First-principles data

When Ge2STe(010) (Cm) (4.0 Å film) is calculated with HSE06@PBE, the ionization potential is 5.4 eV.

When α-PbO2-type GeO2(100) (Pbcn) (6.5 Å film) is calculated with HSE06@PBE, the ionization potential is 9.8 eV.

When the (100) surface of YSc2InN4 (I4/mmm) (9.3 Å film) is calculated with HSEsol (remark: doubtful: the k-points may have missed a band edge, or a crossing of bands), the ionization potential is 4.4 eV.

When α-CuGaO2(11-20) (4.5 Å film) is calculated with DFT (r2SCAN), the ionization potential is 4.7 eV.

We ran hybrid DFT (HSE06) on La2O2Te(101) (I4/mmm) (11.8 Å film) and found that its ionization potential is 3.1 eV.

When the (11-20) surface of ScGaN2 (P3m1) (5.0 Å film) is calculated with HSE03, the ionization potential is 4.9 eV.

When the (110) surface of anatase-type ZrO2 (I41/amd) (7.1 Å film) is calculated with HSE06@PBE, the ionization potential is 7.1 eV.

When CdHgTe2(11-20) (P3m1) (11.5 Å film) is calculated with DFT (r2SCAN), the ionization potential is 5.4 eV.

When In3NPAs(010) (Cm) (8.1 Å film) is calculated with HSE06+D3(BJ), the ionization potential is 5.6 eV.

We ran PBE+D3(BJ) on a sheet of CrMn2O6 (Cmce) (2 layers) and found that its ionization potential is 7.2 eV.

When Ta2O5(010) (Pmmn) (13.0 Å film) is calculated with DFT (r2SCAN), the ionization potential is 5.9 eV.

We ran DFT-PBE on an atomically thin sheet of MoAsF (R3m) (1 layer) (remark: doubtful) and found that its ionization potential is 5.7 eV.

When GaAl3As4(11-20) (R3m) (6.0 Å film) is calculated with DFT (LDA), the ionization potential is 5.4 eV.

We ran DFT (LDA) on an atomically thin sheet of SnGeS2 (Pmc21) (3 layers) (remark: doubtful) and found that its ionization potential is 5.2 eV.

When a sheet of Ge2Bi3SbTe8 (Pm) (2 layers) is calculated with DFT (LDA), the ionization potential is 5.0 eV.

When the (001) surface of TiSiO4 (P2/c) (4.5 Å film) is calculated with DFT-PBEsol, the ionization potential is 5.9 eV.

We ran DFT (r2SCAN) on Ge2Si(100) (Imma) (7.9 Å film, hydrogen-capped) and found that its ionization potential is 4.6 eV.

We ran DFT-PBE on orthorhombic MgSiN2(010) (Pna21) (16.2 Å film) and found that its ionization potential is 5.5 eV.

We ran DFT-PBEsol on In2AsSb(11-20) (P3m1) (4.4 Å film) and found that its ionization potential is 5.2 eV.

We ran DFT-PBEsol on BaZnOS(100) (Cmcm) (5.9 Å film) and found that its ionization potential is 4.6 eV.

When In4AlP3As2(010) (Cm) (6.2 Å film) is calculated with HSE06@PBE, the ionization potential is 5.6 eV.

When an atomically thin sheet of Sn3PbS2Se2 is calculated with DFT (LDA) (remark: doubtful), the ionization potential is 4.3 eV.

When the (11-20) surface of InGa3Sb4 (R3m) (4.5 Å film) is calculated with DFT-PBE, the ionization potential is 4.8 eV.

When SnSiO4(100) (I-4) (13.1 Å film) is calculated with DFT-PBE, the ionization potential is 8.0 eV.

When the (100) surface of θ-Al2O3 (C2/m) (11.6 Å film) is calculated with DFT (r2SCAN), the ionization potential is 7.2 eV.

We ran rev-vdW-DF2 on an atomically thin sheet of Cd3Br4Cl2 (P-1) (1 layer) and found that its ionization potential is 7.5 eV.

We ran DFT-PBE on the (001) surface of LiScTe4 (P21/c) (10.4 Å film) and found that its ionization potential is 4.9 eV.

We ran PBE0@PBE on CaCd2C3N6(010) (C2/m) (16.0 Å film) and found that its ionization potential is 6.4 eV.

When an atomically thin sheet of InGaS2 (R3m) (1 layer) is calculated with DFT (LDA) (remark: doubtful), the ionization potential is 6.6 eV.

When a thin (001)-oriented layer of MgO (about 8 Å thick) is calculated with hybrid DFT (HSE06), the ionization potential is 6.3 eV.

When the (100) surface of GaPO4 (I-4) (4.9 Å film) is calculated with DFT-PBE, the ionization potential is 8.1 eV.

We ran revTPSS on SnS2(001) (Fd-3m) (10.4 Å film) and found that its ionization potential is 6.0 eV. As measured, SnS2 (2H polytype, hexagonal layered, P-3m1) has an ionisation energy of 6.44 eV (single crystal, (001) face, 300 K, XPS valence band and secondary electron cut-off).